{"formula": "BeZnO2", "sg": "I-42d", "case": "(110) facet, 9.1 Å film", "xc": "DFT-PBE", "surface energy [J/m2]": 1.03}
{"formula": "CuPt-ordered GaInAs2", "sg": "R3m", "case": "neutral In vacancy, 28-atom cell, from the pure elements", "xc": "DFT (r2SCAN)", "defect formation energy [eV]": 3.47}
{"formula": "K3NaTeSeO8", "sg": "P3m1", "xc": "DFT-PBEsol", "remark": "doubtful", "hole mass (harmonic mean over directions) [m_e]": 3.573}
{"formula": "RuAl2", "sg": "I4/mmm", "case": "(100) facet, 6.3 Å film", "xc": "hybrid DFT (HSE06)", "calculated band gap [eV]": 0.00, "experiment": "bulk RuAl2 (Fddd): band gap = 0.3 eV (polycrystal, 95% dense, Arrhenius fit of resistivity above 500 K)"}
{"formula": "FeB-type YNi", "case": "(001) facet, 8.1 Å film", "xc": "DFT-PBEsol", "work function [eV]": 3.17}
{"formula": "InN (indium nitride)", "case": "(10-10) facet, 15.3 Å film", "xc": "DFT (LDA)", "remark": "doubtful: it includes the strain energy of another functional's geometry", "surface energy [J/m2]": 1.51}
{"formula": "WMoS3Se", "sg": "P3m1", "case": "neutral W vacancy, 24-atom cell", "xc": "DFT-PBE", "calculated gap between filled and empty levels [eV]": 0.000}
{"formula": "Al2CTe", "sg": "R3m", "case": "(11-20) facet, 12.7 Å film", "xc": "r²SCAN+SOC", "remark": "doubtful: it includes the strain energy of another functional's geometry", "surface energy [J/m2]": 0.31}
{"formula": "ordered CdSe0.5S0.5", "sg": "P-4m2", "xc": "DFT-PBE", "hole mass (harmonic mean over directions) [m_e]": 0.221, "shear modulus (Hill average) [GPa]": 16.36, "Young's modulus (Hill average) [GPa]": 44.23, "Poisson's ratio (Hill average)": 0.352, "longitudinal speed of sound in a polycrystal [km/s]": 3.767, "transverse speed of sound in a polycrystal [km/s]": 1.802}
{"formula": "Bi2AsSb3Se4Te5", "case": "sheet", "xc": "DFT-PBE", "remark": "doubtful: it includes the strain energy of another functional's geometry", "energy of mixing from Bi3Sb3Se4Te5 and As3Sb3Se4Te5 as such sheets [meV/atom]": 8.349}
{"formula": "TaPbS2", "sg": "P6_3/mmc", "case": "(11-20) facet, 6.8 Å film", "xc": "DFT-PBE", "work function [eV]": 4.08}
{"formula": "ScGaAl6N8", "sg": "F-43m", "xc": "AM05", "remark": "doubtful: it includes the strain energy of another functional's geometry", "energy of mixing from GaAl3N4 and ScAl3N4 in the P-43m structure [meV/atom]": 4.833}
{"formula": "BaMgSi", "sg": "P4/nmm", "case": "(100) facet, 9.2 Å film", "xc": "DFT-PBEsol", "surface energy [J/m2]": 0.84}
{"formula": "Hf4Zr2C5N", "sg": "Cm", "xc": "PET-OMat-S (machine-learned potential)", "energy of formation [eV/atom]": -1.16}
{"formula": "PbAl2S4", "sg": "Cccm", "case": "neutral interstitial F, 28-atom cell, from the pure elements", "xc": "DFT-PBEsol", "defect formation energy [eV]": -1.39}
{"formula": "CoAuSi2", "sg": "Pmn21", "xc": "DFT-PBE", "lattice constant a [Å]": 3.512, "lattice constant b [Å]": 5.485, "lattice constant c [Å]": 5.942, "density [g/cm³]": 9.055, "mean distance to the nearest neighbour [Å]": 2.354, "shortest distance between two atoms [Å]": 2.321}
{"formula": "InGa2P3", "sg": "Cmc2_1", "case": "(110) facet, 7.7 Å film", "xc": "HSE06@PBE", "electron affinity [eV]": 3.44}
{"formula": "AlAs (aluminum arsenide)", "case": "Si replacing As, 1 in 27", "xc": "DFT (LDA)", "remark": "doubtful", "net spin moment of the cell [μB]": 0.000, "largest spin moment on one atom [μB]": 0.000}
{"formula": "AlIn2GaP4", "sg": "P-42m", "xc": "GW (G₀W₀@PBE)", "calculated band gap [eV]": 1.88, "experiment": "Al0.25Ga0.25In0.5P (alloy, F-43m): band gap = 2.25 eV (disordered alloy, at direct-indirect crossover composition)"}
{"formula": "In5AlAs6", "sg": "P1", "case": "P substituting for As (site 4 of 6), 1 in 12", "xc": "DFT (r2SCAN)", "calculated widest gap near the Fermi level [eV]": 0.460, "calculated gap between filled and empty levels [eV]": 0.460}
{"formula": "Ca2Sn2SiGeO10", "sg": "C2", "xc": "DFT (LDA)", "energy of mixing from CaSnSiO5 and CaSnGeO5 in the C2/c structure [meV/atom]": 1.962}
{"formula": "TaSnS2", "sg": "P6_3/mmc", "case": "neutral missing S atom, 32-atom cell, from the pure elements", "xc": "DFT (r2SCAN)", "remark": "doubtful: it includes the strain energy of another functional's geometry", "defect formation energy [eV]": 3.49}
{"formula": "SiO2 (silica)", "case": "thin film exposing the (0001) face, about 9 Å thick", "xc": "WC", "calculated band gap [eV]": 3.65}
{"formula": "Hf4S4TeSe3", "case": "ultrathin sheet", "xc": "PW91", "ionization energy [eV]": 5.37}